- LuZn3GaO6 in R3m: HSE06 calculated band gap E_g 3.29 eV
- KAg2Zn2Cl7 in R32: r2SCAN+rVV10 calculated band gap E_g 3.53 eV
- CaAl2Si2 in I4/mmm: HSE06 calculated band gap E_g 0.00 eV; vs expt.: CaAl2Si2 (CaAl2Si2 type, P-3m1): band gap = 0 eV (a metal, no gap)
- Li3Mn2PaSe6 in C2/m: HSE06 calculated band gap E_g 2.16 eV
- Ga2GeBr8 in C2/m: HSE06 calculated band gap E_g 3.59 eV
- Rb2NaBiBr6 in P21/c: HSE06 calculated band gap E_g 4.09 eV
- Li8InO6 in R-3: HSE06 calculated band gap E_g 0.00 eV
- Cs3CoBr5 in I4/mcm: HSE06 calculated band gap E_g 4.05 eV
- Co2NbSe3 in P21/m: HSE06 calculated band gap E_g 0.16 eV
- Rb2PuI4Cl2 in P-1: HSE06 calculated band gap E_g 1.49 eV
- Ba2Ag2SeSF2 in P4mm: HSE06 calculated band gap E_g 2.38 eV
- C15H14FNO2 in C2: HSE06 calculated band gap E_g 3.54 eV
- CsBr2F in P4/mmm: HSE06 calculated band gap E_g 3.08 eV
- lacunar spinel AlMo4S8 in F-43m: GW (G₀W₀@r2SCAN) calculated band gap E_g 0.75 eV
- Nb3Si(PO4)6 in R3: HSE06 calculated band gap E_g 1.17 eV
- HfRh4Zn2Sn in P4/mmm: HSE06 calculated band gap E_g 0.00 eV
- Ta12WO33 in C2: HSE06 calculated band gap E_g 3.75 eV
- BaNb2O6 in Pmma: HSE06 calculated band gap E_g 3.27 eV; vs expt.: BaNb2O6 (C2221): band gap = 3.84 eV (powder, diffuse reflectance)
- Pd8InGe2 in C2/m: r2SCAN calculated band gap E_g 0.00 eV
- Na3Sr(BO3)2 in P-3m1: HSE06 calculated band gap E_g 0.00 eV
- ErIBr2 in C2/m: HSE06 (remark: 4f levels left out) calculated band gap E_g 4.24 eV
- Na5Ti2Si2O9(PO4) in P-1: HSE06 calculated band gap E_g 4.39 eV
- Heusler YMgZn2: r2SCAN calculated band gap E_g 0.00 eV
- K2Na2HgAs2 in R-3m: HSE06 calculated band gap E_g 1.35 eV